Simulation summary

DFT (r2SCAN) predicts that BaScCuS3 (Cmcm) has a volume of 21.4 Å3/atom.
rSCAN predicts that LaTaO4 (I41/amd) has a volume of 16.5 Å3/atom. In the lab, LaTaO4 (Cmc21) shows a volume of 13.61 Å³/atom (diffraction).
MACE-MPA-0 (machine-learned potential) predicts that PdNi6Au2In3 (No. 156) has a volume of 14.9 Å3/atom.
rev-vdW-DF2 gives Hf3PtS4Te4 (No. 10) (+2% (100) biaxial strain) a volume of 26.4 Å3/atom.
DFT (r2SCAN) gives La2Au2CuPt3 (Cm) (-1.2% biaxial strain in the (001) plane) a volume of 20.3 Å3/atom.
DFT (r2SCAN) gives NbMoB2 (Amm2) a volume of 10.8 Å3/atom.
PET-OMat-S (machine-learned potential) predicts that HfNb2Cu (No. 123) has a volume of 17.8 Å3/atom.
DFT (r2SCAN) gives AuCuIn2Pb4 (No. 156) a volume of 27.0 Å3/atom.
DFT (PBEsol) predicts that LaSF (P63/mmc) has a volume of 18.9 Å3/atom. In the lab, LaSF (P4/nmm) shows a volume of 18.96 Å³/atom (diffraction).
vdW-DF predicts that PdHF6 (C2/m) has a volume of 12.7 Å3/atom.
hybrid DFT (HSE06) predicts that Na3GaI4 (No. 139) (uniaxial [110] strain of -3%) has a volume of 34.5 Å3/atom.
hybrid DFT (HSE06) predicts that BaNiPb2 (No. 63) (uniaxial [100] strain of -1%) has a volume of 28.0 Å3/atom.
DFT (PBEsol) gives Co2Pt4AuCu (No. 99) (+1.5% (110) biaxial strain) a volume of 14.0 Å3/atom.
DFT (PBEsol) predicts that columbium carbide (No. 187) (uniaxial [0001] strain of -1.6%) has a volume of 11.2 Å3/atom. Experiment gives unstrained NbC (Fm-3m) a volume of 11.16 Å³/atom (diffraction).
EAM (force field) predicts that MgNi2Al (No. 194) has a volume of 16.3 Å3/atom.
BLYP predicts that Ba2FeTaO6 (P4/mmm) (remark: not the ground state) has a volume of 14.4 Å3/atom.